Li2Mg2O3 (R-3m); hybrid DFT (HSE06); formation energy -2.38 eV/atom
TlGeH (P-3m1); r²SCAN+rVV10; formation energy 0.22 eV/atom
YS2 (yttrium disulfide) (P4/nmm); DFT (r2SCAN); formation energy -1.92 eV/atom
NaIrB (P4/nmm); DFT (r2SCAN); formation energy -0.27 eV/atom
TlVS3 (Cmc2_1); r²SCAN+rVV10; formation energy -0.74 eV/atom
SmTeF (P4/nmm); r²SCAN+rVV10; formation energy -2.93 eV/atom
CaBe2Sb2 (P-3m1); DFT (r2SCAN); formation energy -0.40 eV/atom
CaGeB (P-6m2); DFT (r2SCAN); formation energy -0.35 eV/atom
Ba2HgSbO6 (R-3); DFT (r2SCAN); formation energy -1.89 eV/atom
AlSnF5 (P4); DFT (r2SCAN); formation energy -3.20 eV/atom
LiSr2Fe2N3 (C2/c); DFT (r2SCAN); formation energy -0.70 eV/atom
rock-salt terbium arsenide; DFT (r2SCAN); formation energy -1.83 eV/atom [observed: formation enthalpy -75 kcal/mol (NaCl structure)]
Li4AgCl5 (C2/m); r²SCAN+rVV10; formation energy -1.82 eV/atom
CsAuSi (Immm); DFT (r2SCAN); formation energy -0.25 eV/atom
NbS2Br2 (C2/m); HSE06+D3; formation energy -0.96 eV/atom
Hg3PoBr4 (P1); r²SCAN+rVV10; formation energy -0.44 eV/atom
CaPd2H2 (Imm2); DFT (r2SCAN); formation energy -0.50 eV/atom
ThBi (Pm-3m); DFT (LDA); formation energy -0.61 eV/atom
Si7PH7 (Pm); r²SCAN+rVV10; formation energy 0.02 eV/atom
Li3BiSe3 (R3c); r²SCAN+rVV10; formation energy -1.02 eV/atom
Lu2PClF (P-3m1); r²SCAN+rVV10; formation energy -2.56 eV/atom
Pb2CoTaO6 (Fm-3m), non-spin-polarized; r²SCAN+U; formation energy -1.92 eV/atom
As4O7 (R-3m); r²SCAN+D4; formation energy -1.25 eV/atom
KAgCl2 (potassium dichloroargentate) (R-3m); DFT (r2SCAN); formation energy -1.41 eV/atom
NbO2Cl (niobium dioxide chloride) (P2_1/m); r²SCAN+D4; formation energy -2.52 eV/atom
Li2CuTaO4 (C2/m); DFT (r2SCAN); formation energy -2.35 eV/atom
Cd2Ta(BO3)3 (C2/c); r²SCAN+rVV10; formation energy -2.42 eV/atom
YMo2Si2C (P4/mmm); DFT (r2SCAN); formation energy -0.47 eV/atom
Zn2H3(BF4) (Pmn2_1); r²SCAN+rVV10; formation energy -1.57 eV/atom
K2Pb2S3 (C2/c); DFT (r2SCAN); formation energy -0.98 eV/atom
W3Se4S2 (P-6m2); rev-vdW-DF2; formation energy -0.63 eV/atom
chalcopyrite copper indium sulfide (I-42d); r²SCAN+rVV10; formation energy -0.63 eV/atom [observed: formation enthalpy -222 kJ/mol (give or take 0.034, from 902 to 1,110 K, by Knudsen-cell mass spectrometry)]